With DFT-PBEsol, we obtain for a neutral Ge vacancy defect (Vac_{Ge}) (4-fold site) in tetragonal Ge₃Ir₄La₂Nb in P4̄m2 (30-atom supercell, elemental reference states) a formation enthalpy of 3.42 eV.
With HISS, we obtain for a sheet of PbO in P63mc (4 layers) a theoretical minimum direct band gap of 3.055 eV and a reciprocal of the direction-averaged inverse hole effective mass of 2.784 m₀. As measured, bulk PbO (P4/nmm) has a smallest direct gap of 2.84 eV (300 K, optical absorption).
With DFT-HSE06, we obtain for an As substitutional on Se (As_{Se}) (site 4 of 4) in orthorhombic LaSe₂ in Pma2 (substitution level 1/16) a theoretical widest gap in the density of states around E_F of 0.260 eV and a theoretical HOMO-LUMO gap of 0.000 eV. When LaSe2 (P21/c) is measured, the band gap is 1.06 eV (film, optical transmission).
Calculations on Ir2Sn in Pnma with PET-MAD-S 1.6 (machine-learned potential) yield a volume per atom of 16.0 Å^3/atom.
Calculations on tetragonal BaSr₄Zn in P4/mmm with BEEF-vdW yield a mean density of states in a window of roughly ±0.4 eV centred on E_F of 1.241 states/eV per atom.
With EV93, we obtain for an Au substitutional on Ag (Au_{Ag}) (10-fold site) in hexagonal Ag₆CaGa₄ in P6̄m2 (substitution level 1/18) a mean density of states in a window of roughly ±0.4 eV centred on E_F of 0.360 states/eV per atom.
Calculations on orthorhombic C₂Co₃FeMn₂Sc₂ in Fmmm with DFT-HSE06 (remark: doubtful: it includes the strain energy of another functional's geometry) yield an E_f of 0.05 eV per atom.
Calculations on a P substitutional on S (P_{S}) (site 1 of 4) in monoclinic HfNb₂S₈Zr in C2/m (substitution level 1/16) with r2SCAN+rVV10 yield a mean density of states in a window of roughly ±0.4 eV centred on E_F of 0.341 states/eV per atom.
With evGW@r2SCAN, we obtain for orthorhombic Ga₃InPSb₃ in Amm2 a theoretical widest gap in the density of states around E_F of 0.515 eV and a theoretical HOMO-LUMO gap of 0.515 eV.
With WC, we obtain for a neutral Ge vacancy defect (Vac_{Ge}) in tetragonal GeO₄Ti in I4₁md (supercell of 48 atoms) (remark: doubtful: the moment doesn't fit the electron count, so bands are partly filled on this k-mesh) a total magnetic moment per cell of 2.75 μ_B and a largest local magnetic moment (spin contribution) of 0.701 μ_B.
Calculations on orthorhombic CHf₆N₅ in Cmmm with r2SCAN+rVV10+SOC yield a mean density of states in a window of roughly ±0.4 eV centred on E_F of 0.251 states/eV per atom.
With PET-OMat-S (machine-learned potential), we obtain for Zr3Fe2Cu in P4/mmm a shear modulus (VRH average) of 43.03 GPa, a Young's modulus (Voigt–Reuss–Hill average) of 116.1 GPa, an elastic constant C11 of 201.9 GPa, an elastic constant C12 of 87.02 GPa, an elastic constant C13 of 98.14 GPa and an elastic constant C33 of 186.6 GPa.
With DFT-HSE06, we obtain for a Lu substitutional on Sr (Lu_{Sr}) in orthorhombic perovskite O₃SrZr in Pnma (substitution level 1/8) a theoretical widest gap in the density of states around E_F of 5.463 eV and a theoretical HOMO-LUMO gap of 0.000 eV.
Calculations on orthorhombic Ge₂Sn₃ in Imma with DFT-r2SCAN yield a mass per unit volume of 5.522 g/cm3, a mean nearest-neighbour distance of 2.652 angstrom, a cell parameter a of 4.389 angstrom, a b lattice parameter of 4.400 angstrom, a lattice constant c of 31.23 angstrom and an average distance d_avg from Ge to the 4 nearest atoms of 2.617 angstrom.
With SOGGA, we obtain for the tetragonal ScSiZr (100) surface in P4/nmm (slab thickness = 4.0 Å) a workfunction of 3.08 eV.
Calculations on a neutral Fe vacancy (site 4 of 4) in Fe7Co in R-3m (32-atom cell, Co-rich) with PET-OMat-S (machine-learned potential) yield a formation enthalpy of 2.25 eV.
Calculations on a Ge substitutional on In (Ge_{In}) (site 1 of 2) in monoclinic AlIn₃N₆Sc₂ in P2/m (substitution level 1/6) with DFT-HSE06 (remark: doubtful: it includes the strain energy of another functional's geometry) yield a substitution energy of 1.10 eV.
With r2SCAN+SOC, we obtain for a (001) film of PtCu2 (about 11 Å thick, with Fe for the outermost Cu) a workfunction of 4.93 eV.
With DFT-HSE06, we obtain for a neutral Mn-on-vanadium antisite defect (Mn_{V}) in monoclinic Br₆MnV₂ in C2/m (supercell of 27 atoms) (remark: not the ground state) a theoretical widest gap in the density of states around E_F of 3.403 eV, a theoretical HOMO-LUMO gap of 3.403 eV, a total magnetic moment per cell of 35 μ_B and a largest local magnetic moment (spin contribution) of 4.664 μ_B.
Calculations on L12 InPt₃ with vdW-DF3-opt1 yield a mean density of states in a window of roughly ±0.4 eV centred on E_F of 0.712 states/eV per atom.
Calculations on monoclinic Ag₂O₄SiZn in Pc with TASK yield a theoretical widest gap in the density of states around E_F of 1.796 eV and a theoretical HOMO-LUMO gap of 1.796 eV.
Calculations on the monoclinic Cu₆NiPt (010) surface in C2/m (slab thickness = 7.3 Å) with DFT-HSE06 (remark: doubtful) yield a mean density of states in a window of roughly ±0.2 eV centred on E_F of 0.280 states/eV per atom.
Calculations on a Ge substitutional on In (Ge_{In}) (site 3 of 4) in monoclinic In₄S₃Te in Pm (6.25% Ge doping) with DFT-PBEsol (remark: doubtful: it relaxed to a cell whose proportions differ from the given one's by over 8%) yield a theoretical HOMO-LUMO gap of 0.000 eV.
Calculations on a neutral Al-on-Hf antisite defect (Al_{Hf}) in tetragonal Al₃HfNi₄ in P4/mmm (32-atom supercell, elemental reference states) with DFT-r2SCAN yield a formation enthalpy of -0.11 eV.